{"formula": "FrRuCl6", "sg": "R-3m", "xc": "r²SCAN+rVV10 shifted to the HSE06 gap", "RI (long-wavelength limit)": 2.26, "high-frequency dielectric constant ε∞": 5.10, "refractive index at a wavelength of 589 nm": 3.28, "long-wavelength Δn": 0.014, "birefringence (λ = 589 nm)": 0.613, "direct absorption onset at α = 1 μm⁻¹ [eV]": 1.80}
{"formula": "Ca3CePu2N6", "sg": "C2/m, monoclinic", "xc": "r²SCAN shifted to the HSE06 gap", "RI (long-wavelength limit)": 3.02, "high-frequency dielectric constant ε∞": 9.14, "refractive index at a wavelength of 589 nm": 3.20, "long-wavelength Δn": 0.703, "birefringence (λ = 589 nm)": 0.958, "direct absorption onset at α = 1 μm⁻¹ [eV]": 1.34}
{"formula": "TlAgMnCl4", "sg": "P21/m, monoclinic", "xc": "r²SCAN+U+rVV10 shifted to the HSE06 gap", "RI (long-wavelength limit)": 1.92, "high-frequency dielectric constant ε∞": 3.69, "refractive index at a wavelength of 589 nm": 1.97, "long-wavelength Δn": 0.077, "birefringence (λ = 589 nm)": 0.085, "Abbe number Vd": 28}
{"formula": "Tl2SeCl2F4", "sg": "I4/mmm, tetragonal", "xc": "r²SCAN shifted to the HSE06 gap", "RI (long-wavelength limit)": 2.03, "high-frequency dielectric constant ε∞": 4.13, "refractive index at a wavelength of 589 nm": 2.13, "long-wavelength Δn": 0.328, "birefringence (λ = 589 nm)": 0.469, "Abbe number Vd": 12}
{"formula": "ZrW2O8", "sg": "P-3m1, trigonal", "xc": "r²SCAN+rVV10 shifted to the HSE06 gap", "RI (long-wavelength limit)": 1.98, "high-frequency dielectric constant ε∞": 3.90, "refractive index at a wavelength of 589 nm": 2.02, "long-wavelength Δn": 0.030, "birefringence (λ = 589 nm)": 0.032, "Abbe number Vd": 31}
{"formula": "Sr2P2S6", "sg": "P21/c", "xc": "r²SCAN shifted to the HSE06 gap", "RI (long-wavelength limit)": 2.19, "high-frequency dielectric constant ε∞": 4.81, "refractive index at a wavelength of 589 nm": 2.27, "long-wavelength Δn": 0.070, "birefringence (λ = 589 nm)": 0.076, "Abbe number Vd": 21}
{"formula": "HgPu(PO4)2", "sg": "C2/m", "xc": "r²SCAN shifted to the HSE06 gap", "RI (long-wavelength limit)": 1.74, "high-frequency dielectric constant ε∞": 3.01, "refractive index at a wavelength of 589 nm": 1.77, "long-wavelength Δn": 0.075, "birefringence (λ = 589 nm)": 0.088, "Abbe number Vd": 31}
{"formula": "Ag2HfF7", "sg": "C2/c, monoclinic", "xc": "r²SCAN shifted to the HSE06 gap", "RI (long-wavelength limit)": 2.67, "high-frequency dielectric constant ε∞": 7.11, "refractive index at a wavelength of 589 nm": 1.44, "long-wavelength Δn": 2.090, "birefringence (λ = 589 nm)": 0.842, "direct absorption onset at α = 1 μm⁻¹ [eV]": 0.93}
{"formula": "CsTlB2Cl8", "sg": "R-3, rhombohedral", "xc": "r²SCAN+rVV10 shifted to the HSE06 gap", "RI (long-wavelength limit)": 1.73, "high-frequency dielectric constant ε∞": 3.00, "refractive index at a wavelength of 589 nm": 1.76, "long-wavelength Δn": 0.007, "birefringence (λ = 589 nm)": 0.008, "Abbe number Vd": 41}
{"formula": "Ag3PS3", "sg": "P21/c", "xc": "r²SCAN shifted to the HSE06 gap", "RI (long-wavelength limit)": 2.68, "high-frequency dielectric constant ε∞": 7.19, "refractive index at a wavelength of 589 nm": 2.96, "long-wavelength Δn": 0.091, "birefringence (λ = 589 nm)": 0.145, "direct absorption onset at α = 1 μm⁻¹ [eV]": 2.59}
{"formula": "BaCaSn2O6", "sg": "Pmc21, orthorhombic", "xc": "r²SCAN shifted to the HSE06 gap", "RI (long-wavelength limit)": 1.97, "high-frequency dielectric constant ε∞": 3.89, "refractive index at a wavelength of 589 nm": 2.02, "long-wavelength Δn": 0.007, "birefringence (λ = 589 nm)": 0.007, "Abbe number Vd": 29}
{"formula": "CaRuF6", "sg": "C2/m, monoclinic", "xc": "r²SCAN+rVV10 shifted to the HSE06 gap", "RI (long-wavelength limit)": 1.63, "high-frequency dielectric constant ε∞": 2.67, "refractive index at a wavelength of 589 nm": 1.66, "long-wavelength Δn": 0.079, "birefringence (λ = 589 nm)": 0.081, "direct absorption onset at α = 1 μm⁻¹ [eV]": 2.71}
{"formula": "Ba4Se3S", "sg": "Pmmm", "xc": "r²SCAN+rVV10 shifted to the HSE06 gap", "RI (long-wavelength limit)": 2.17, "high-frequency dielectric constant ε∞": 4.71, "refractive index at a wavelength of 589 nm": 2.29, "long-wavelength Δn": 0.001, "birefringence (λ = 589 nm)": 0.001, "Abbe number Vd": 11}
{"formula": "SnGeSe4", "sg": "P-42c", "xc": "r²SCAN+rVV10 shifted to the HSE06 gap", "RI (long-wavelength limit)": 2.71, "high-frequency dielectric constant ε∞": 7.33, "refractive index at a wavelength of 589 nm": 3.01, "long-wavelength Δn": 0.087, "birefringence (λ = 589 nm)": 0.131, "direct absorption onset at α = 1 μm⁻¹ [eV]": 1.59}
{"formula": "SnS", "sg": "R3m, rhombohedral", "xc": "r²SCAN+rVV10 shifted to the HSE06 gap", "RI (long-wavelength limit)": 5.95, "high-frequency dielectric constant ε∞": 35.4, "refractive index at a wavelength of 589 nm": 4.76, "long-wavelength Δn": 0.124, "birefringence (λ = 589 nm)": 0.122, "direct absorption onset at α = 1 μm⁻¹ [eV]": 0.28, "experiment": "SnS (Pnma): electronic permittivity 19 (single crystal, along b, 300 K, oscillator fit to polarised far-infrared reflectivity); SnS (orthorhombic): refractive index 3.6 (single crystal, infrared, extrapolated to zero wavelength, excluding lattice and free-carrier parts, infrared reflection)"}
{"formula": "KAmSiSe4", "sg": "P21, monoclinic", "xc": "r²SCAN+rVV10 shifted to the HSE06 gap", "RI (long-wavelength limit)": 2.38, "high-frequency dielectric constant ε∞": 5.66, "refractive index at a wavelength of 589 nm": 2.26, "long-wavelength Δn": 0.201, "birefringence (λ = 589 nm)": 0.107, "direct absorption onset at α = 1 μm⁻¹ [eV]": 1.62}
{"formula": "SnSb4Te7", "sg": "P-3m1, trigonal", "xc": "r²SCAN+rVV10 shifted to the HSE06 gap", "RI (long-wavelength limit)": 6.43, "high-frequency dielectric constant ε∞": 41.3, "refractive index at a wavelength of 589 nm": 4.60, "long-wavelength Δn": 0.529, "birefringence (λ = 589 nm)": 1.097, "direct absorption onset at α = 1 μm⁻¹ [eV]": 0.56}
{"formula": "CaAl2Si6O16", "sg": "P1, triclinic", "xc": "r²SCAN shifted to the HSE06 gap", "RI (long-wavelength limit)": 1.51, "high-frequency dielectric constant ε∞": 2.27, "refractive index at a wavelength of 589 nm": 1.51, "long-wavelength Δn": 0.018, "birefringence (λ = 589 nm)": 0.019, "Abbe number Vd": 80}
{"formula": "Ni5P6TeO24", "sg": "R3, rhombohedral", "xc": "r²SCAN+U shifted to the HSE06 gap", "RI (long-wavelength limit)": 3.84, "high-frequency dielectric constant ε∞": 14.8, "refractive index at a wavelength of 589 nm": 1.51, "long-wavelength Δn": 1.025, "birefringence (λ = 589 nm)": 0.055, "direct absorption onset at α = 1 μm⁻¹ [eV]": 0.35}
{"formula": "LaCoH6", "sg": "R-3m, rhombohedral", "xc": "r²SCAN shifted to the HSE06 gap", "RI (long-wavelength limit)": 2.38, "high-frequency dielectric constant ε∞": 5.68, "refractive index at a wavelength of 589 nm": 2.50, "long-wavelength Δn": 0.030, "birefringence (λ = 589 nm)": 0.040, "Abbe number Vd": 16}
{"formula": "RbTl2PbBr5", "sg": "Immm", "xc": "r²SCAN shifted to the HSE06 gap+SOC", "RI (long-wavelength limit)": 2.11, "high-frequency dielectric constant ε∞": 4.46, "refractive index at a wavelength of 589 nm": 2.33, "long-wavelength Δn": 0.119, "birefringence (λ = 589 nm)": 0.148, "direct absorption onset at α = 1 μm⁻¹ [eV]": 2.36}
{"formula": "Ag2FeSnSe4", "sg": "Pmn21, orthorhombic", "xc": "r²SCAN+rVV10 shifted to the HSE06 gap", "RI (long-wavelength limit)": 3.04, "high-frequency dielectric constant ε∞": 9.24, "refractive index at a wavelength of 589 nm": 3.02, "long-wavelength Δn": 0.148, "birefringence (λ = 589 nm)": 0.628, "direct absorption onset at α = 1 μm⁻¹ [eV]": 1.02}
{"formula": "Ca2CrHfO6", "sg": "P21/c, monoclinic", "xc": "r²SCAN+U shifted to the HSE06 gap", "RI (long-wavelength limit)": 2.19, "high-frequency dielectric constant ε∞": 4.79, "refractive index at a wavelength of 589 nm": 2.36, "long-wavelength Δn": 0.119, "birefringence (λ = 589 nm)": 0.204, "direct absorption onset at α = 1 μm⁻¹ [eV]": 2.59}
{"formula": "BaHfS3", "sg": "Pnma, orthorhombic", "xc": "r²SCAN shifted to the HSE06 gap", "RI (long-wavelength limit)": 2.69, "high-frequency dielectric constant ε∞": 7.24, "refractive index at a wavelength of 589 nm": 3.15, "long-wavelength Δn": 0.007, "birefringence (λ = 589 nm)": 0.025, "direct absorption onset at α = 1 μm⁻¹ [eV]": 2.16}